Benchmark for matlockite-type BaHBr

Lattice constant a. In the lab it is 4.564 Å (PbFCl type) and 4.555 Å (PbFCl type). Calculations give 4.559 Å with PBE.

Lattice constant c. Experiment gives 7.403 Å (PbFCl type) and 7.418 Å (PbFCl type). Calculations give 7.449 Å with PBE.

Density. Measurements give 4.69 g/cm³ (PbFCl type). Calculations give 4.73 g/cm³ with r2SCAN, 4.85 g/cm³ with r2SCAN+rVV10 and 4.68 g/cm³ with PBE.

Volume. Experiment gives 25.30 Å³/atom (diffraction) and 25.79 Å³/atom (diffraction). Calculations give 25.65 Å³/atom with MACE-MPA-0 (machine-learned potential), 25.8 Å³/atom with PBE, 24.92 Å³/atom with r2SCAN+rVV10, 24.42 Å³/atom with vdW-DF-cx and 25.52 Å³/atom with r2SCAN.